When AlLi5O4 in Pmmn is calculated with DFT (r2SCAN), the shear modulus is 56 GPa and the Young's modulus is 139 GPa.
We ran DFT (r2SCAN) on Ir7Cr3 in Amm2 and found that its energy of formation is -0.2 eV/atom.
We ran DFT (r2SCAN) on AlB2-type MnB2 and found that its energy of formation is -0.3 eV/atom. Experimentally, MnB2 (P6/mmm) has a formation enthalpy of -63.4 kJ/mol (at 298 K, by high-temperature solution calorimetry).
When gamma2′-CdAu is calculated with DFT (r2SCAN), the volume is 19 Å³/atom. Measurements on it find a volume of 18.27 Å³/atom (diffraction).
We ran DFT (r2SCAN) on Mn5B6 in Cmmm and found that its density is 6.24 g/cm³, its energy above competing phases is 17 meV/atom, its cohesive energy is 5.26 eV/atom and its states at Fermi level is 0.29 per eV per atom.
We ran r²SCAN+rVV10 on Ca4S3 in I-43d and found that its spin polarisation of the current, negative for the minority spin is 100 %, its root-mean-square Fermi velocity is 2.21 10⁵ m/s, its lowest plasma frequency of any direction is 1.58 eV, its resistivity times mean free path is 47.9 10⁻¹⁶ Ω m², its resistivity times mean free path, along the best axis is 47.9 10⁻¹⁶ Ω m² and its resistivity times mean free path, along the worst axis is 47.9 10⁻¹⁶ Ω m².
We ran r²SCAN+rVV10 on SnBi4Te7 in P-3m1 and found that its energy of formation is -0.3 eV/atom. As measured, it has a formation enthalpy of -255.8 kJ/mol (298 K, EMF).
When Ti3Y2O9 in Pnma is calculated with DD-r²SCANH with spin-orbit coupling, the excess of the least direct gap over the band gap by DD-r2SCANH is 0.03 eV.
When BaSr2P2O8 in R-3m is calculated with DFT (r2SCAN), the energy of formation is -3.1 eV/atom.
When BiAl2As in I-42d is calculated with r²SCAN+rVV10, the volume is 27 Å³/atom.
When a (101) slab of VTi4Ge3 in I4/mcm is calculated with DFT (r2SCAN), the work function is 3.9 eV.
We ran DFT (PBEsol) on Sc4CSb2 in I4/mmm and found that its bulk modulus is 86 GPa.
We ran HSE06 with independent particles, at long wavelengths on stannite ZnCu2SiTe4 in I-42m and found that its long-wave birefringence by independent particles on HSE06's bands is 0.090 and its long-wave refractive index by independent particles on HSE06's bands is 2.96.
When Pd12V in Im-3 is calculated with DFT (r2SCAN), the density is 11.15 g/cm³, the energy above competing phases is 78 meV/atom, the cohesive energy is 4.18 eV/atom and the states at Fermi level is 1.18 per eV per atom.
When BiZrO4 in P2/c is calculated with DFT (r2SCAN), the shear modulus is 54 GPa and the Young's modulus is 144 GPa.
We ran DFT (r2SCAN) on the (112) surface of La2Pt4ZnSi3 in P-4m2 and found that its work function is 3.7 eV.
When rock-salt SnSb in Fm-3m is calculated with DFT (r2SCAN), the shear modulus is 33 GPa and the Young's modulus is 82 GPa.
We ran r²SCAN+U on CuZn2As2O8 in P-1 and found that its theoretical band gap is 2.3 eV.
We ran DFT (r2SCAN) on AlHf4C2 in Cmcm and found that its phonon-limited resistivity at 300 K is 33 μΩ cm.
When Sr2GeS4 in P21 (temperature: 300) is calculated with Boltzmann equation in PET-MAD, on a structure that the potential relaxed and DFT didn't, the share of the lattice thermal conductivity that is tunnelling between modes at 300 K by the Boltzmann equation in a learned potential is 19.36 %, the share of the heat-carrying phonons' scattering that is by four-phonon collisions at 300 K by the Boltzmann equation in a learned potential is 7.8 %, the free path beyond which half of the heat is carried at 300 K by the Boltzmann equation in a learned potential is 17.0 nm, the lattice thermal conductivity along a at 300 K by the Boltzmann equation in a learned potential is 1.00 W/(m K), the lattice thermal conductivity along b at 300 K by the Boltzmann equation in a learned potential is 0.79 W/(m K) and the lattice thermal conductivity along c at 300 K by the Boltzmann equation in a learned potential is 1.08 W/(m K).
When ZnSeO3·H2O in P21/c is calculated with DFT (r2SCAN), the theoretical band gap is 4.8 eV.
We ran r²SCAN+rVV10 on Al2Co3Fe in P4/mmm and found that its bulk modulus is 194 GPa.
When AgNdTe2 in P-421m is calculated with r²SCANh (remark: 4f levels left out), the theoretical band gap is 1.6 eV.
We ran DFT (r2SCAN) on Pd2SmGe in Pnma and found that its density is 9.65 g/cm³, its energy above competing phases is -13 meV/atom and its states at Fermi level is 0.38 per eV per atom.
When SrLaMnNbO6 in Pc is calculated with HSE06, on the structure from r²SCAN, the electronic permittivity is 4.45.
We ran DFT (r2SCAN) on a (112) slab of Mg2TeSe in P-4m2 and found that its ionization energy is 6.1 eV.
We ran r²SCAN+rVV10 on a (001) slab of Sn2NiSr in Cmcm (without spin polarization) and found that its work function is 3.9 eV.
We ran DFT (r2SCAN) on Hf4Sc3N8 in C2/m and found that its net moment is 0.0 μB/atom.
When MnMgSi in P4/nmm is calculated with DFT (r2SCAN), the largest atomic moment is 3.30 μB, the magnetisation is 0.00 T, the size of the spin polarisation at Fermi level is 0.00 % and the lead of parallel spins over the best other order is -76 meV per magnetic atom.
We ran HSEsol on In5As3S3 in Pmm2 and found that its net moment is 0.0 μB/atom.
When W2InAgO8 in P2/c is calculated with hybrid DFT (HSE06), the theoretical least direct gap is 3.93 eV, the theoretical band gap with spin-orbit coupling is 3.77 eV, the density is 7.79 g/cm³ and the energy above competing phases is 7 meV/atom. As measured, W2InAgO8 (P2/c) has a band gap of 3.12 eV (nanostructure, UV-vis diffuse reflectance).
When Ag2CuSbSe4 in I-42m is calculated with hybrid DFT (HSE06), the theoretical band gap is 0.0 eV.